Within DFT (r2SCAN), AcVO3 (space group Pm-3m, no. 221) is found to have an enthalpy of formation of -3.28 eV atom⁻¹.
GaSiO3 (space group P-31m, no. 162) was studied in r²SCAN0 (remark: without LO-TO splitting), where its highest Γ-point phonon frequency equals 865 cm^-1.
Within Boltzmann equation in r²SCAN+rVV10, with I's mass set to 79.9, lanthanum oxyiodide (space group P4/nmm, no. 129) (temperature: 300, mass of: I, mass: 79.9) is found to have a relative coherence contribution to the lattice thermal conductivity at 300 K (BTE, r2SCAN, one element's mass changed) of 1.23 %, a four-phonon contribution to the total scattering rate of heat-carrying phonons at 300 K with one element's mass modified (BTE, r2SCAN) of 8.7 %, a phonon MFP at 50% κ_L accumulation at 300 K from the r2SCAN BTE with the atomic mass of one element modified of 36.3 nm, a BTE-calculated LTC along the a axis at 300 K using r2SCAN with one element assigned a different mass of 10.38 W/m-K, a b-axis lattice thermal conductivity at 300 K (BTE, r2SCAN) with the atomic mass of one element changed of 10.38 W/m-K and a c-axis lattice thermal conductivity at 300 K from the Boltzmann transport equation in r2SCAN with the atomic mass of one element altered of 1.13 W/m-K.
Within DFT (r2SCAN), the (001) surface of LaGeS3 (space group P21/c, no. 14) is found to have a surface energy of 0.51 J m⁻².
Cr2B3 (space group Cmcm) was studied in DFT (r2SCAN), where its majority-minus-minority spin polarisation of the current equals 0.00 %, its lowest plasma frequency ω_p along any direction equals 1.87 eV, its free-carrier plasma frequency along the direction where it is highest equals 2.91 eV, its ρλ figure of merit equals 19.1 10⁻¹⁶ Ω m², its ρλ figure of merit along the optimum axis equals 12.9 10⁻¹⁶ Ω m² and its resistivity–mean free path product along the least favorable axis equals 27.7 10⁻¹⁶ Ω m².
MgSc2S3 (space group P-3m1, no. 164) was studied in r²SCAN with the coupling to phonons, where its Sommerfeld constant γ from r2SCAN equals 9.71 mJ/(mol K²).
Within anisotropic Eliashberg theory in r²SCAN, Hf2SiAs3 (space group P-4m2, no. 115) is found to have an anisotropic Migdal–Eliashberg critical temperature T_c calculated with r²SCAN of 0.8 K.
TcAl2 (space group Fddd, no. 70) was studied in DFT (r2SCAN), where its enthalpy of formation equals -0.48 eV atom⁻¹.
Within the Boltzmann equation for a metal (r²SCAN, scaled by Ziman's formula, with PBEsol's spin-orbit correction), Mg6Ag5Tl (space group Cmmm, no. 65) is found to have a phonon contribution to the resistivity at 77 K from Ziman's formula with the r2SCAN functional and any spin-orbit coupling (SOC) correction of 1.61 micro-ohm cm.
LuBi3O6 (space group R-3, no. 148) was studied in DFT (r2SCAN), where its bulk modulus B equals 58 GPa.
Within HSE06, with r²SCAN's spin-orbit correction, stannite Cu2ZnSiTe4 (space group I-42m) is found to have a theoretical band gap energy E_g of the photodiode material of 0.86 eV.
MgZn4Te5 (space group P3m1) was studied in DD-r²SCANH with spin-orbit coupling, where its energy by which the lowest direct gap exceeds the band gap with the DD-r2SCANH functional equals 0.00 eV.
Within r²SCAN+rVV10, CsLi2BS3 (space group Pnma, no. 62) is found to have a cell volume per atom of 22.6 Å³/atom. Experiment gives it a volume of 23.10 Å³/atom (diffraction).
Within hybrid DFT (HSE06), FeO (space group C2/c) is found to have a phonon mean free path at which the normalized cumulative κ_L reaches 0.5 (BTE with HSE06, T = 300 K) of 15.7 nm and a 4ph share of the total scattering rate of heat-carrying phonons at 300 K (HSE06 phonon BTE) of 8.2 %.
Within r²SCAN+U, Mn3Ga2O8 (space group C2/m, no. 12) is found to have a maximum local magnetic moment of 3.32 μB, a volume magnetization μ_0M of 0.00 T and an E(lowest non-FM order) − E(FM) of -19 meV per magnetic atom.
Within an optimally tuned hybrid (PBE-based, with a spin-orbit correction), strontium azide (space group Fddd, no. 70) is found to have a theoretical lowest direct band gap minus fundamental band gap from the optimally tuned hybrid of 0.04 eV.